Benchmark for C2H6Cl4STe (P21/c)

Volume
- measured: 16.44 Å³/atom (120 K, diffraction)
- calculated, r2SCAN+rVV10: 16.23 Å³/atom